Benchmark for α-FeMoO4

Formation energy: experiment: -1060 kJ/mol, or -1.831 eV/atom (formation enthalpy, 298 K, Kubaschewski's thermochemical tables); -1060.2 kJ/mol, or -1.8314 eV/atom (formation enthalpy, monoclinic, 298 K) | calculated: r2SCAN+U -1.839 eV/atom; PBEsol -1.707 eV/atom; HSE06 -1.858 eV/atom; r2SCAN -1.911 eV/atom
Density: experiment: 4.368 g/cm³ (β (MnMoO4 type, monoclinic), X-ray density) | calculated: r2SCAN+U 4.62 g/cm³